Compound	Space group	Method	Result	measured
RbSrRuO3	C2/m	DFT (r2SCAN)	minimum ruthenium–oxygen bond distance d_min 1.93 Å; minimum strontium–oxygen bond distance d_min 2.49 Å; minimum rubidium–oxygen bond distance d_min 2.84 Å	-
PdCu2Au2	Cmc21	DFT (r2SCAN)	formation energy -0.05 eV per atom	-
Cr2MnC	Cmcm	DFT (r2SCAN)	size of the Mn NMR quadrupolar coupling CQ 13.4 MHz; Mn NQR frequency ν_NQR (highest line) 3.73 MHz; electric field gradient Vzz at C 0.76 ×10²¹ V/m²; carbon electric field gradient (EFG) asymmetry parameter 0.70	-
NaLiIn2Cl4	P1	hybrid DFT (HSE06)	calculated energy band gap 1.86 eV	-
C15H14N2O5W	P21	r²SCAN+rVV10	formation energy -0.26 eV per atom	-
SrZn2	Imma	DFT (r2SCAN)	size of the Zn NMR quadrupolar coupling CQ 5.51 MHz; Zn NQR frequency ν_NQR (highest line) 1.53 MHz	-
LaAuAsF	P4/nmm	DFT (r2SCAN)	real part of the dielectric constant at a wavelength of 633 nm 22; imaginary part of the dielectric constant at a wavelength of 633 nm 11	-
Sc3IrAu2	P4/mmm	DFT (r2SCAN)	average QTAIM charge of Sc 1.65 e; average QTAIM charge of Ir -1.85 e; average QTAIM charge of Au -1.55 e	-
ReSi	P213	DFT (r2SCAN)	Re 5d contribution to N(EF) in states per eV per Re atom 1.05; Si 3p contribution to N(EF) in states per eV per Si atom 0.10	-
MgMo4Ir5	P4/mmm	DFT (r2SCAN)	Fermi-level density of states g(EF) in the presence of SOC 0.50 per eV per atom	-
Y2CuGe6	Amm2	DFT (r2SCAN)	mean atomic volume 19.4 Å³/atom	-
In5P3S3	Pmm2	r²SCAN+rVV10 shifted to the HSE06 gap	zero-frequency electronic refractive index 2.64; clamped-ion dielectric permittivity ε(∞) 6.96; real part of the complex refractive index at 589 nm 2.96; Δn(λ → ∞) 0.024; birefringence (λ = 589 nm) 0.061; threshold energy for direct absorption of 1 per micrometer 2.02 eV	-
Tl4Bi3MnS8	R-3m	r²SCAN+rVV10	minimum manganese–sulfur bond distance d_min 2.63 Å; minimum bismuth–sulfur bond distance d_min 2.81 Å; minimum thallium–sulfur bond distance d_min 3.06 Å	-
KV2Br8	C2/m	r²SCAN+U+rVV10	magnetic moment at the V site 1.47 μ_B	-
La2PtSn3	Cm	DFT (r2SCAN)	shear modulus of elasticity 28.1 GPa; modulus of elasticity in tension 74.8 GPa; ν 0.33; ρ 8.62 g/cm^3; K 72.9 GPa; elastic anisotropy (universal index) 1.0	-
La2MoSiO8	P21/c	DFT (r2SCAN)	electron effective mass along c 12 m0; effective mass of electrons along the crystallographic b axis 15 m0	-
NaClO3	P213	DFT (r2SCAN)	Cl 3p electron count per atom (filled states) 2.4; mean energy of the filled chlorine 3p states measured from the valence band edge -6.70 eV; O 2p electron count per atom (filled states) 4.8; mean energy of the filled oxygen 2p states measured from the valence band edge -2.73 eV	-
Zr3PtCu2Al3	P-62m	DFT (r2SCAN)	electric field gradient Vzz at Zr -6.32 ×10²¹ V/m²; zirconium electric field gradient (EFG) asymmetry parameter 0.38; size of the Zr NMR quadrupolar coupling CQ 26.9 MHz; Zr NQR frequency ν_NQR (highest line) 7.85 MHz; electric field gradient Vzz at Cu -2.72 ×10²¹ V/m²; copper electric field gradient (EFG) asymmetry parameter 0.00	-
CuNbO3	P21/c	hybrid DFT (HSE06)	calculated direct gap Eg^dir 1.99 eV; bandgap calculated with spin–orbit coupling (SOC) 1.81 eV	CuNbO3 (C2/m): smallest direct gap = 2.09 eV (powder, diffuse reflectance), band gap = 1.89 eV (powder, diffuse reflectance)
NiSc2B4O10	P21/c	r²SCAN+U shifted to the HSE06 gap	refractive index along the b axis at 589 nm 1.88; index of refraction at 589 nm along a principal axis tilted 28° from a 1.90; 589 nm refractive index for polarization 29° off the c-axis 1.93	-
Ag9ZnGa2	P4/mmm	DFT (r2SCAN)	average QTAIM charge of Ag -0.09 e; average QTAIM charge of Zn 0.33 e; average QTAIM charge of Ga 0.26 e	-
C16H28N2O4	P-1	r²SCAN+rVV10	conduction-band effective mass at 7° to the b direction 20 m0; effective electron mass at 10° to the a direction 46 m0	-
Y(SeO4)Cl	C2/m	r²SCAN shifted to the HSE06 gap	zero-frequency electronic refractive index 1.79; clamped-ion dielectric permittivity ε(∞) 3.21; real part of the complex refractive index at 589 nm 1.82; Δn(λ → ∞) 0.117; birefringence (λ = 589 nm) 0.126; constringence 44	-
InZrTe	P4/nmm	DFT (r2SCAN)	worst-axis ρ0λ 37.6 ×10⁻¹⁶ Ω m²	-
Na5MoO5	C2/m	r²SCAN+U	energy above the hull (EAH) 40 meV/atom; ρ 3.47 g/cm^3	-
La4CuTe3	P2/c	r²SCAN+rVV10	worst-axis ρ0λ 66.3 ×10⁻¹⁶ Ω m²; degree of spin polarization of the current -17 %	-
Ca4Ta2O9	P21/c	DFT (r2SCAN)	binding energy per atom relative to free atoms (SOC included) 6.60 eV per atom	-
Pd2Pt2Sn	C2/m	DFT (r2SCAN)	compression modulus 200 GPa	-
BaSrPuO6	P312	r²SCAN shifted to the HSE06 gap + SOC	index of refraction at 589 nm for light polarized perpendicular to the c-axis 2.25; real part of the refractive index for E ∥ c at 589 nm 2.29	-
KMnAs2O7	P-1	r²SCAN+U	energy above the hull (EAH) 0.0 meV/atom; ρ 3.75 g/cm^3	-
ZrZn5	P6/mmm	DFT (r2SCAN)	electric field gradient Vzz at Zr 3.61 ×10²¹ V/m²; zirconium electric field gradient (EFG) asymmetry parameter 0.00; size of the Zr NMR quadrupolar coupling CQ 15.4 MHz; Zr NQR frequency ν_NQR (highest line) 4.61 MHz	-
Ba3MgAg3	C2/m	DFT (r2SCAN)	avg. Bader vol. (Ba) 34.1 Å3; avg. Bader vol. (Mg) 15.3 Å3; avg. Bader vol. (Ag) 41.0 Å3	-